Simulation summary

| Crystal | Space group | System | experiment | Method | Remark | Theoretical band gap E_g [eV] |
|---|---|---|---|---|---|---|
| ZnCdSnO₄ | Pmc2₁ | - | - | HSE06@PBE | - | 2.39 |
| SnS₂ (110) surface | I4̄2d | 6.1 Å film | SnS2 (P-3m1): band gap = 2.1 eV (n-type) | HSE06@PBE | - | 1.99 |
| ThFePb | P-62m | - | - | PBEsol | - | 0.00 |
| Hf₂CN (101̄0) surface | P3̄m1 | 11.0 Å film | - | r²SCAN+SOC | - | 0.00 |
| GaIn₂N₃ | P3̄m1 | - | - | HSE06@PBE | - | 1.38 |
| SiS₂ | - | (110) slab, about 14 Å thick, with O for the outermost S | - | HSE06 | - | 4.31 |
| alpha-CuInSe₂ (110) surface | - | 8.2 Å film | bulk CuInSe2 (chalcopyrite, I-42d): band gap = 1.04 eV | PBEsol | - | 0.66 |
| Ca₂OsH₆ (111) surface | Fm3̄m | 16.5 Å film | - | PBEsol | - | 2.66 |
| GaSb (110) surface | - | 17.3 Å film | bulk GaSb (F-43m): band gap = 0.67 eV | rVV10 | - | 0.34 |
| Ti₂Ga | - | (101̄0) slab, about 8 Å thick | - | r2SCAN | - | 0.00 |
| HfTi₂N₂O (110) surface | I4mm | 6.5 Å film | - | PBEsol | - | 0.00 |
| VW2 | - | (001) film, about 13 Å thick ({110} on the underlying cubic axes) | - | WC | - | 0.00 |
| Na₂TaNbO₆ | P4mm | - | - | HSE06@PBE | - | 3.82 |
| Ga3Al2As2P3 | Cm | - | - | HSE06@PBE | - | 2.10 |
| Li₂TaVO₆ | R3 | - | - | GW (G0W0 from PBE) | - | 4.03 |
| SnPtSe₄ | P2/m | 2D sheet, 2 layers | - | LDA (VWN) | - | 0.59 |
| Pb₂GeSi₉C₁₂ | P3m1 | - | - | HSE06 | - | 2.62 |
| RuNiSi₂ (100) surface | Pmn2₁ | 4.5 Å film | - | r²SCAN+rVV10 | - | 0.00 |
| CuAlH₄ (100) surface | Cmmm | 8.8 Å film | - | WC | - | 0.00 |
| KBiS2 | P4/mmm | - | KBiS2 (R-3m): band gap = 1.55 eV (powder, diffuse reflectance) | HSE03 | doubtful: the step to a band edge, which was taken from another method's bands, may not hold here | 0.51 |
| In₂AlGaO₆ | R3 | - | - | HSE06@PBE | - | 3.38 |
| CdI2O6 | P212121 | sheet, 2 layers | - | PBE+D3(BJ) | - | 3.26 |
| Cd2AsBr | P3m1 | (11-20) surface, 6.2 Å film | - | PBE | - | 0.40 |
| MgAl | - | (112̄0) slab, about 9 Å thick ({110} on the underlying cubic axes), with Pb for the outermost Mg | - | LDA | - | 0.00 |